Simulation summary

Crystal, Space group, Case, Method, Remark, Result, lab value
Mg3 O4 Zn1, C2/m, -2.4% biaxial strain in the (001) plane, rigid-ion Morse (force field), -, volume per atom 9.1 Å³/atom, -
Na3CaBiSe4, P-43m, -, PBEsol, -, B0 33 GPa, -
Ge2 Sb1 Sc1 Te5, P3m1, -, HSEsol, -, computed lowest direct bandgap 0.664 eV, -
Co1 Mo1 Ni1 Si6, P3m1, at 4.5 GPa, PBEsol, -, "near-Fermi-level density of states (DOS, window half-width ≈ 0.2 eV) 0.300 states/eV per atom", -
Cu1 Pt1 Sn2, P3̄m1, -1.6% biaxial strain in the (0001) plane, PET-OMAD-S (machine-learned potential), -, volume per atom 18.9 Å³/atom, -
VSnSe4, -, "sheet, +2% uniaxial strain along a shortest lattice vector, other dimensions held", PBEsol, doubtful, spin polarization ratio near the Fermi energy 48.87 %; maximum site-projected spin moment 0.803 μB, -
T′-Pr2CuO4, I4/mmm, +0.5% biaxial strain in the (001) plane, MACE-MPA-0 (machine-learned potential), -, strain energy per atom 0.701 meV per atom; half-trace of the in-plane stress tensor (compression negative) 1.571 GPa, -
O1 Pb1, -, "two-dimensional crystal, +0.75% biaxial strain in its plane", r2SCAN+rVV10+SOC, -, valence band maximum below the vacuum level 5.04 eV, -
Al2 S1 Se1, P3m1, -, PBE+D3(BJ), -, volume per atom 22.9 Å³/atom, -
Al1 Fe1 Lu2 O6, I4/m, -, PBEsol, not the ground state, computed bandgap 0.00 eV, -
Bi1 Sb1 Se1 Te2, Cm, -, r2SCAN0, -, computed bandgap 0.98 eV, -
S4 Se2 V3, P3̄m1, +0.5% uniaxial strain along [11-20], PBE+D3(BJ), -, unit cell dimension a 3.204 Å; unit cell dimension c 17.22 Å; volumetric mass density 4.748 g/cm^3; ⟨dNN⟩ 2.368 Å; minimum distance from V to its nearest neighbors 2.328 Å; longest V bond length in the first coordination shell 2.478 Å, -
Na1 O3 P1, R3̄c, +1.5% biaxial strain in the (0001) plane, SevenNet-0 (machine-learned potential), -, volume per atom 14.9 Å³/atom, unstrained Na1 O3 P1 (P21/c): volume = 13.00 Å³/atom (diffraction)
Al3 C4 Ta2, P6₃/mmc, -, PBE, -, volumetric mass density 8.022 g/cm^3; ⟨dNN⟩ 2.060 Å; unit cell dimension a 3.293 Å; unit cell dimension c 21.64 Å; Ta-site bond length averaged over the 6 nearest neighbours 2.330 Å, -
In1 Li1 O2, P4₁2₁2, -, PBEsol, -, hole eff. mass (directional harmonic avg.) 1.173 m_e; G_Hill 21.89 GPa; Hill Young's modulus EH 59.21 GPa; C11 81.76 GPa; C12 60.24 GPa, -
Al1 Ga4 In3 Se8, P3m1, "+2% uniaxial strain along [1-100], other dimensions held", MACE-MPA-0+D3(BJ) (machine-learned potential), -, "strain energy per atom 2.553 meV per atom; uniaxial stress (+ tensile, − compressive) 1.508 GPa", -
Ba1 O2 S1 V1, Pmm2, +2.25% uniaxial strain along [010], PBEsol, -, unit cell dimension a 3.713 Å; b 4.593 Å; unit cell dimension c 4.969 Å; volumetric mass density 4.944 g/cm^3; ⟨dNN⟩ 2.134 Å; minimum distance from S to its nearest neighbors 2.365 Å, -
As3 Ga5 N2, C2, "-3% biaxial strain in the (100) plane, other dimensions held", PBEsol, -, strain energy per atom 24.54 meV per atom; half-trace of the in-plane stress tensor (compression negative) -8.040 GPa, -
Br1 K1 O3, R3m, "-3% biaxial strain in the (0001) plane, other dimensions held", PBE, -, ⟨dNN⟩ 1.923 Å; minimum distance from Br to its nearest neighbors 1.690 Å; longest Br bond length in the first coordination shell 1.690 Å, -
Fe1 Ir2 Sn3, Cmmm, -, MACE-MPA-0 (machine-learned potential), without LO-TO splitting, maximum zone-center phonon frequency (no LO-TO splitting) 228 1/cm, -
Co5 Ga15 In2 Y6, C2/m, -, PBE, -, volume per atom 17.9 Å³/atom, -
2H-AlP, -, -2.4% biaxial strain in the (11-20) plane, GFN1-xTB (tight binding), -, strain energy per atom 10.69 meV per atom; half-trace of the in-plane stress tensor (compression negative) -3.320 GPa, -
In1 N4 Sc3, Pm3̄m, -, LDA, without LO-TO splitting, maximum zone-center phonon frequency (no LO-TO splitting) 545 1/cm, -
Te-I, -, +0.75% biaxial strain in the (0001) plane, SevenNet-l3i5+D3(BJ) (machine-learned potential), without LO-TO splitting, maximum zone-center phonon frequency (no LO-TO splitting) 104 1/cm, unstrained Te (P3221): highest zone-centre phonon = 141 cm⁻¹ (Raman at room temperature)